DFT results

crystal & space group & system & method & remark & result & lab value \\
\hline
chromium(III) chloride & - & 2D slab & DFT-PBEsol & - & unit-cell parameter a 5.920 Å; average nearest-neighbor distance 2.324 Å; thickness between the outermost atoms 2.648 Å; mean bond length at the Cr site for 6-fold coordination 2.324 Å & - \\
InLiO & P4/mmm & (110) surface plane, slab thickness = 6.2 Å & DFT (LDA) & - & surface energy 0.64 J/m2 & - \\
Fe$_{3}$MnNiPt & P4mm & (110) surface plane, slab thickness = 7.2 Å & DFT-PBEsol & doubtful & work function Φ 4.80 eV & - \\
orthorhombic indium monosulfide & Pnnm & (001) surface plane, slab thickness = 3.9 Å & HSE06@PBE & - & calculated smallest direct gap 2.220 eV & bulk InS (Pnnm): smallest direct gap = 2.44 eV (single crystal, 300 K, optical measurements) \\
milotaite (PdSbSe) & - & - & PW91 & - & DOS near E$_{F}$ (about ±0.4 eV) 0.384 states/eV per atom & - \\
Zr3Si & P42/n & (110) surface, 7.7 Å film & DFT-r2SCAN & - & work function Φ 3.38 eV & - \\
copper(I) iodide & P3m1 & 2D slab, 2L & PBE+D3(BJ)+SOC & - & E$_{vac}$ − E$_{CBM}$ 2.39 eV & CuI (F-43m): electron affinity = 3 eV \\
ordered Mg$_{0.5}$Cd$_{0.5}$Se & R$\bar{3}$m & (11$\bar{2}$0) surface plane, slab thickness = 7.9 Å & DFT-PBEsol & - & average nearest-neighbor distance 2.597 Å; slab thickness between the outermost nuclei 6.210 Å; smallest interatomic separation 2.545 Å & - \\